Computed values

fluorite-type PtGa2 [Fm-3m]; DFT (PBEsol) (remark: without LO-TO splitting); highest-frequency Γ mode without LO–TO splitting: 170 cm⁻¹
CoFe [Cmmm]; MACE-MPA-0 (machine-learned potential); bulk elastic modulus: 205 GPa; vs measured: CoFe (Pm-3m): bulk modulus 188 GPa (300 K)
In$_{2}$NAs [Pmn2$_{1}$], under biaxial strain of +3.6% in the (001) plane; PBE0 (remark: doubtful: the step to a band edge, which was taken from another method's bands, may not hold here); computed band gap: 0.00 eV
PdCo$_{6}$ [C2/m]; MEAM (force field); volume per atom: 11.8 A^3/atom
MoNbS$_{2}$Se$_{2}$ [P-6m2]; GFN1-xTB (tight binding) (remark: without LO-TO splitting); highest-frequency Γ mode without LO–TO splitting: 340 cm⁻¹
CsCl-type AlFe, under biaxial strain of +1% in the (110) plane; DFT (PBE); mean density of states in a window of roughly ±0.2 eV centred on E$_{F}$: 1.089 states/eV per atom; mean Fermi speed: 3.133 10⁵ m/s; near-E$_{F}$ spin polarization: -74.42 %; maximum spin magnetic moment on a single atom: 0.742 μB; vs measured: unstrained AlFe (Pm-3m): ordered moment 0 μB (for Fe)
Zr2NSe [P4/mmm]; SevenNet-0 (machine-learned potential); bulk elastic modulus: 189 GPa
B$_{2}$Al$_{4}$N$_{3}$Sb$_{3}$ [P3m1]; r²SCAN+rVV10; volume per atom: 16.0 A^3/atom
Mo$_{2}$SSe$_{3}$ [P-6m2], under biaxial strain of -0.75% in the (0001) plane; GFN1-xTB (tight binding) (remark: doubtful: it relaxed to a cell whose proportions differ from the given one's by over 8%); volume per atom: 19.4 A^3/atom
Zn$_{2}$SSe [P3m1]; r2SCAN meta-GGA; computed band gap: 1.95 eV
IrCo [P4/mmm]; DFT (PBE); density: 16.52 g cm⁻³; average nearest-neighbor distance: 2.595 Å
AlTiBi$_{2}$O$_{6}$ [R3]; SevenNet-l3i5 (machine-learned potential); bulk elastic modulus: 102 GPa
HfAl$_{2}$BaO$_{6}$ [P4/mmm]; revTPSS; volume per atom: 10.4 A^3/atom
HgSiBi$_{2}$ [P3m1]; DFT (PBEsol); mean density of states in a window of roughly ±0.2 eV centred on E$_{F}$: 0.516 states/eV per atom; mean Fermi speed: 4.606 10⁵ m/s
Ti$_{3}$ZrSi$_{2}$Ge$_{2}$ [Pm], under 16 GPa pressure; r2SCAN meta-GGA; volume per atom: 14.7 A^3/atom
wurtzite BN, +1.5% [0001] uniaxial strain; PBEsol+D3(BJ); conduction-band effective mass: 0.41 m_e
Pd2Ge [P63/mmc]; DFT (PBEsol); lattice parameter along the a axis: 4.268 Å; lattice constant c: 5.555 Å; density: 10.82 g cm⁻³; average nearest-neighbor distance: 2.569 Å; vs measured: Pd2Ge (Fe2P type, P-62m): density 10.69 g/cm³ (X-ray density)
TiBi$_{2}$PbO$_{6}$ [R32], under 6 GPa pressure; r²SCAN+rVV10; hole conductivity effective mass (directional harmonic mean): 0.703 m_e
AlB$_{5}$N$_{5}$As [Cm]; PBE+D3(BJ); average first-shell bond length around the As site: 2.056 Å
Pd4GeSi3 [Pm], +3.6% biaxial strain in the (001) plane; DFT (PBE); mean density of states in a window of roughly ±0.2 eV centred on E$_{F}$: 0.237 states/eV per atom; E$_{strained}$ − E$_{unstrained}$: 22.40 meV per atom; half-trace of the in-plane stress tensor (compression negative): 6.130 GPa
WMoS2Se2 [P3m1]; optB88-vdW; volume per atom: 19.7 A^3/atom
LiBiWO6 [Imma]; r²SCAN+rVV10; volume per atom: 15.7 A^3/atom
PbCdAu$_{3}$ [P3m1]; r2SCAN meta-GGA; mean density of states in a window of roughly ±0.2 eV centred on E$_{F}$: 0.278 states/eV per atom
Ge$_{4}$SSe$_{2}$Te [Pm], under biaxial strain of -1% in the (001) plane; rev-vdW-DF2; conduction-band effective mass: 0.27 m_e